First-principles data

With HSEsol+SOC, we obtain for Cs2LiTlCl6 in Fm-3m a computed energy band gap of 2.75 eV.
With HSE06, we obtain for Mg2GeSi in Amm2 a computed energy band gap of 0.00 eV.
Calculations on Pt6SnPb5 in R32 (-2.25% biaxial strain in the (0001) plane, other dimensions held) with AM05 yield a N(E) within ~0.4 eV of EF of 0.438 states/eV per atom.
With PBEsol, we obtain for Y2InAl in Amm2 (constrained to the Y2InSn lattice) (remark: doubtful) a mean carrier speed at the Fermi energy of 2.725 10⁵ m/s.
With HSE06, we obtain for CdSnS2 in C2/m (biaxially strained by -1.2% in the (001) plane) a computed minimum vertical band gap of 1.199 eV.
Calculations on ScAl3N4 in Pm (+2% biaxial strain in the (100) plane) with PBEsol yield a mean atomic volume of 11.5 Å^3/atom.
With PBEsol, we obtain for MgIrGa in I4mm (remark: without LO-TO splitting) a highest Γ-point phonon frequency of 322 cm^-1.
When Rb2SnCl6 (Fm-3m) is measured, the volume is 28.94 Å³/atom (diffraction). Calculations on vacancy-ordered double perovskite rubidium hexachlorostannate(IV) in Fm-3m with r2SCAN yield a mean atomic volume of 29.3 Å^3/atom.
Experiment gives unstrained SiS2 (I-42d) a volume of 21.34 Å³/atom (diffraction). Calculations on tetragonal silicon(IV) sulfide in I-42d (biaxially strained by -0.8% in the (001) plane) with MS-PBEl yield a mean atomic volume of 23.3 Å^3/atom.
With r2SCAN, we obtain for ZnCd2HgSe4 in Pmm2 a hole effective mass (harmonic mean over directions) of 0.188 m_e.
Calculations on CsMg4P2As in P4/mmm with B3LYP yield a computed minimum vertical band gap of 2.717 eV.
Calculations on Sn3C5 in P-43m with r2SCAN yield a N(E) within ~0.2 eV of EF of 0.177 states/eV per atom.
Experiment gives Cu3SbS4 (I-42m) a highest zone-centre phonon of 340 cm⁻¹ (nanostructure, micro-Raman). With SevenNet-l3i5 (machine-learned potential), we obtain for famatinite Cu3SbS4 in I-42m (+1% strain applied along the [100] axis) (remark: without LO-TO splitting) a highest Γ-point phonon frequency of 305 cm^-1.
Calculations on SrCaF4 in R-3m with HSE06 yield a computed energy band gap of 9.01 eV.
Calculations on NaCaSeCl in R3m with MS2 yield an electron effective mass m* of 0.38 m_e.
Calculations on Li2NaInCl6 in R3 (biaxially strained by -0.8% in the (10-10) plane) with GW (G₀W₀@HSE06) yield a computed minimum vertical band gap of 6.857 eV.